Simulation summary

Q: What does PBE give for hcp terbium in P6_3/mmc?
A: The G (polycrystalline average) is 23.5 GPa, the isotropic Young's modulus is 58.6 GPa, the orientation-averaged Poisson's ratio is 0.246, the elastic stiffness constant C11 is 66.8 GPa, the elastic stiffness constant C12 is 19.5 GPa and the elastic stiffness constant C13 is 23.8 GPa.
In experiments on it, the shear modulus is 22.1 GPa (hcp), the Young's modulus is 57.2 GPa (polycrystal, 298 K), the Poisson's ratio is 0.261, the C11 is 68.55 GPa (295 K, measured values compiled by Hearmon), the C12 is 25 GPa (single crystal) and the C13 is 21.8 GPa (single crystal).

Task: estimate the r2SCAN+rVV10 result for bcc barium.
Answer: G (polycrystalline average) 6.25 GPa, isotropic Young's modulus 15.1 GPa, orientation-averaged Poisson's ratio 0.212, elastic stiffness constant C11 13.3 GPa, elastic stiffness constant C12 6.5 GPa and elastic stiffness constant C13 6.5 GPa
In experiments on it, the shear modulus is 4.84 GPa, the Young's modulus is 12.4 GPa (bcc), the Poisson's ratio is 0.28 (A2, 298 K), the C11 is 12.6 GPa (single crystal) and the C12 is 8 GPa (single crystal).

Task: estimate the vdW-DF2 result for Bi2Ge3O9 in P63/m.
Answer: G (polycrystalline average) 28.2 GPa, isotropic Young's modulus 70.0 GPa, orientation-averaged Poisson's ratio 0.241, elastic stiffness constant C11 91.2 GPa, elastic stiffness constant C12 20.2 GPa and elastic stiffness constant C13 29.3 GPa

Q: What does MS2 give for B2 YMg in Pm-3m?
A: The G (polycrystalline average) is 28.2 GPa, the isotropic Young's modulus is 70.2 GPa, the orientation-averaged Poisson's ratio is 0.246, the elastic stiffness constant C11 is 63.1 GPa, the elastic stiffness constant C12 is 37.4 GPa and the elastic stiffness constant C13 is 37.4 GPa.
In experiments on YMg (Pm-3m), the shear modulus is 26.8 GPa (Voigt average from measured stiffnesses), the C11 is 53.3 GPa and the C12 is 36.4 GPa.

Task: estimate the BEEF-vdW result for rock salt rubidium chloride in Fm-3m.
Answer: G (polycrystalline average) 7.65 GPa, isotropic Young's modulus 19.4 GPa, orientation-averaged Poisson's ratio 0.270, elastic stiffness constant C11 32.6 GPa, elastic stiffness constant C12 4.8 GPa and elastic stiffness constant C13 4.8 GPa
In the lab, it shows a shear modulus of 7.69 GPa (rock salt, 300 K, Hill average of single-crystal elastic constants, resonance), a Young's modulus of 19.73 GPa (NaCl structure, polycrystal, 298 K, Voigt-Reuss-Hill average of single-crystal constants, from single-crystal elastic constants), a Poisson's ratio of 0.298 (NaCl structure, polycrystal, 298 K, Voigt-Reuss-Hill average of single-crystal constants, from single-crystal elastic constants), a C11 of 36.1 GPa (single crystal, 300 K) and a C12 of 6.3 GPa (295 K).

Q: What does r2SCANh give for RhAs3 in Im-3?
A: The G (polycrystalline average) is 88.9 GPa, the isotropic Young's modulus is 218 GPa, the orientation-averaged Poisson's ratio is 0.228, the elastic stiffness constant C11 is 261 GPa, the elastic stiffness constant C12 is 70.1 GPa and the elastic stiffness constant C13 is 70.1 GPa.

Q: What does HSE06+D3 give for Cs2CuCl4 in Pnma?
A: The G (polycrystalline average) is 4.36 GPa, the isotropic Young's modulus is 11.9 GPa, the orientation-averaged Poisson's ratio is 0.371, the elastic stiffness constant C11 is 27.7 GPa, the elastic stiffness constant C12 is 7.0 GPa and the elastic stiffness constant C13 is 12.0 GPa.

Q: What does r2SCAN0 give for β-iron monoboride?
A: The G (polycrystalline average) is 142 GPa, the isotropic Young's modulus is 335 GPa, the orientation-averaged Poisson's ratio is 0.179, the elastic stiffness constant C11 is 330 GPa, the elastic stiffness constant C12 is 67.2 GPa and the elastic stiffness constant C13 is 91.5 GPa.
Experimentally, it has a Young's modulus of 343 GPa (298 K) and a Poisson's ratio of 0.15.

Q: What does LDA give for cubic ceria?
A: The G (polycrystalline average) is 87.6 GPa, the isotropic Young's modulus is 230 GPa, the orientation-averaged Poisson's ratio is 0.314, the elastic stiffness constant C11 is 377 GPa, the elastic stiffness constant C12 is 121 GPa and the elastic stiffness constant C13 is 121 GPa.
Experimentally, it has a shear modulus of 82.7 GPa (cubic fluorite, ceramic, ultrasonic shear sound speed and XRD density), a Young's modulus of 200 GPa (ceramic, 297 K), a Poisson's ratio of 0.3 (fluorite, 298 K), a C11 of 403 GPa (Brillouin scattering) and a C12 of 105 GPa (Brillouin scattering).

Task: estimate the AM05 result for monoclinic GdCOB (Ca4GdO(BO3)3) in Cm.
Answer: G (polycrystalline average) 42.0 GPa, isotropic Young's modulus 110 GPa, orientation-averaged Poisson's ratio 0.315, elastic stiffness constant C11 162 GPa, elastic stiffness constant C12 62.8 GPa and elastic stiffness constant C13 76.7 GPa

Task: estimate the vdW-DF2 result for rhodochrosite (manganese carbonate) in R-3c.
Answer: G (polycrystalline average) 40.9 GPa, isotropic Young's modulus 107 GPa, orientation-averaged Poisson's ratio 0.311, elastic stiffness constant C11 183 GPa, elastic stiffness constant C12 78.4 GPa and elastic stiffness constant C13 61.1 GPa
In experiments on MnCO3 (R-3c), the C11 is 224 GPa (Brillouin scattering), the C12 is 93 GPa (Brillouin scattering) and the C13 is 76 GPa (Brillouin scattering).

Task: estimate the OFR2 result for rock salt silver bromide in Fm-3m.
Answer: G (polycrystalline average) 10.0 GPa, isotropic Young's modulus 28.1 GPa, orientation-averaged Poisson's ratio 0.406, elastic stiffness constant C11 74.0 GPa, elastic stiffness constant C12 37.6 GPa and elastic stiffness constant C13 37.6 GPa
Measurements on AgBr (Fm-3m) find a shear modulus of 8.89 GPa (rock salt, 298 K, Hill average of single-crystal constants, ultrasonic pulse), a Young's modulus of 24.7 GPa, a Poisson's ratio of 0.397 (NaCl type, polycrystal, Voigt average from single-crystal elastic constants), a C11 of 56.3 GPa (rock-salt, single crystal, 300 K) and a C12 of 32.7 GPa (NaCl type, single crystal, 300 K, adiabatic).

Q: What does r2SCAN+U give for spinel zinc ferrite in Fd-3m?
A: The G (polycrystalline average) is 75.2 GPa, the isotropic Young's modulus is 199 GPa, the orientation-averaged Poisson's ratio is 0.320, the elastic stiffness constant C11 is 255 GPa, the elastic stiffness constant C12 is 149 GPa and the elastic stiffness constant C13 is 149 GPa.
In the lab, ZnFe2O4 (Fd-3m) shows a shear modulus of 62.5 GPa (single crystal, Hill average of ultrasonic elastic constants of Watanabe et al.), a C11 of 250.5 GPa (ultrasonic phase comparison) and a C12 of 140.8 GPa (single crystal, ultrasonic).

Task: estimate the r2SCAN0 result for Ni3Sn4 in C2/m.
Answer: G (polycrystalline average) 60.4 GPa, isotropic Young's modulus 156 GPa, orientation-averaged Poisson's ratio 0.292, elastic stiffness constant C11 228 GPa, elastic stiffness constant C12 85.4 GPa and elastic stiffness constant C13 71.9 GPa
In experiments on it, the shear modulus is 50 GPa (293 K, from Young's modulus and Poisson's ratio measured in compression), the Young's modulus is 133.3 GPa (298 K) and the Poisson's ratio is 0.33 (298 K).

Task: estimate the optB88-vdW result for monoclinic NaVSi2O6 in C2/c.
Answer: G (polycrystalline average) 68.0 GPa, isotropic Young's modulus 170 GPa, orientation-averaged Poisson's ratio 0.252, elastic stiffness constant C11 222 GPa, elastic stiffness constant C12 88.5 GPa and elastic stiffness constant C13 52.4 GPa

Q: What does BLYP give for cubic rubidium borohydride in F-43m?
A: The G (polycrystalline average) is 6.27 GPa, the isotropic Young's modulus is 15.7 GPa, the orientation-averaged Poisson's ratio is 0.252, the elastic stiffness constant C11 is 21.9 GPa, the elastic stiffness constant C12 is 4.8 GPa and the elastic stiffness constant C13 is 4.8 GPa.

Q: What does BLYP give for CePO4 in P21/c?
A: The G (polycrystalline average) is 44.9 GPa, the isotropic Young's modulus is 117 GPa, the orientation-averaged Poisson's ratio is 0.300, the elastic stiffness constant C11 is 209 GPa, the elastic stiffness constant C12 is 66.7 GPa and the elastic stiffness constant C13 is 67.1 GPa.
When it is measured, the shear modulus is 58 GPa (polycrystal) and the Young's modulus is 150 GPa (polycrystal).

Q: What does AM05 give for Ca3Al2Si3O12 in Ia-3d?
A: The G (polycrystalline average) is 100 GPa, the isotropic Young's modulus is 248 GPa, the orientation-averaged Poisson's ratio is 0.238, the elastic stiffness constant C11 is 300 GPa, the elastic stiffness constant C12 is 87.2 GPa and the elastic stiffness constant C13 is 87.2 GPa.
In experiments on it, the shear modulus is 106.9 GPa (grossular garnet, 300 K, isotropic average), the Poisson's ratio is 0.234 (295 K, Voigt-Reuss-Hill average of measured elastic constants), the C11 is 318.9 GPa (grossular garnet, single crystal, 300 K) and the C12 is 91 GPa (295 K, Brillouin scattering).

Task: estimate the AM05 result for CeNiC2 in Amm2.
Answer: G (polycrystalline average) 67.8 GPa, isotropic Young's modulus 179 GPa, orientation-averaged Poisson's ratio 0.323, elastic stiffness constant C11 204 GPa, elastic stiffness constant C12 83.8 GPa and elastic stiffness constant C13 125 GPa

Q: What does HSEsol give for zinc blende cadmium telluride?
A: The G (polycrystalline average) is 15.6 GPa, the isotropic Young's modulus is 41.9 GPa, the orientation-averaged Poisson's ratio is 0.342, the elastic stiffness constant C11 is 56.8 GPa, the elastic stiffness constant C12 is 37.8 GPa and the elastic stiffness constant C13 is 37.8 GPa.
In experiments on it, the shear modulus is 14.2 GPa, the Young's modulus is 36.52 GPa (cubic), the Poisson's ratio is 0.4, the C11 is 53.3 GPa (zinc blende) and the C12 is 36.81 GPa (zincblende, 298 K).

Q: What does rVV10 give for CeSn3 in Pm-3m?
A: The G (polycrystalline average) is 28.3 GPa, the isotropic Young's modulus is 72.4 GPa, the orientation-averaged Poisson's ratio is 0.281, the elastic stiffness constant C11 is 79.3 GPa, the elastic stiffness constant C12 is 42.9 GPa and the elastic stiffness constant C13 is 42.9 GPa.
Experimentally, CeSn3 (Pm-3m) has a Young's modulus of 69 GPa (nanoindentation) and a C11 of 81 GPa.

Q: What does optB86b-vdW give for portlandite calcium hydroxide?
A: The G (polycrystalline average) is 23.3 GPa, the isotropic Young's modulus is 58.3 GPa, the orientation-averaged Poisson's ratio is 0.249, the elastic stiffness constant C11 is 107 GPa, the elastic stiffness constant C12 is 33.5 GPa and the elastic stiffness constant C13 is 13.3 GPa.
When Ca(OH)2 (P-3m1) is measured, the shear modulus is 21.2 GPa (single crystal, Brillouin scattering), the Young's modulus is 51.4 GPa (single crystal, Brillouin scattering), the Poisson's ratio is 0.225 (portlandite, polycrystal average from single-crystal elastic constants, Brillouin spectroscopy), the C11 is 99.28 GPa (portlandite), the C12 is 32 GPa (portlandite, single crystal, Brillouin spectroscopy) and the C13 is 8.4 GPa (single crystal, Brillouin scattering).

Task: estimate the HSE06+D3 result for cubic strontium fluoride in Fm-3m.
Answer: G (polycrystalline average) 35.9 GPa, isotropic Young's modulus 92.8 GPa, orientation-averaged Poisson's ratio 0.293, elastic stiffness constant C11 129 GPa, elastic stiffness constant C12 47.4 GPa and elastic stiffness constant C13 47.4 GPa
In the lab, it shows a shear modulus of 35 GPa (298 K, ultrasonic pulse superposition), a Young's modulus of 85 GPa (single crystal), a Poisson's ratio of 0.29 (cubic, polycrystal, 293 K), a C11 of 123.5 GPa (fluorite, single crystal, 300 K, ultrasonic) and a C12 of 44.6 GPa (single crystal, 298 K, adiabatic).

Q: What does PBE+D3 give for cubic Laves phase lanthanum dialuminide in Fd-3m?
A: The G (polycrystalline average) is 49.5 GPa, the isotropic Young's modulus is 121 GPa, the orientation-averaged Poisson's ratio is 0.220, the elastic stiffness constant C11 is 149 GPa, the elastic stiffness constant C12 is 33.5 GPa and the elastic stiffness constant C13 is 33.5 GPa.
In experiments on LaAl2 (Fd-3m), the C11 is 144 GPa.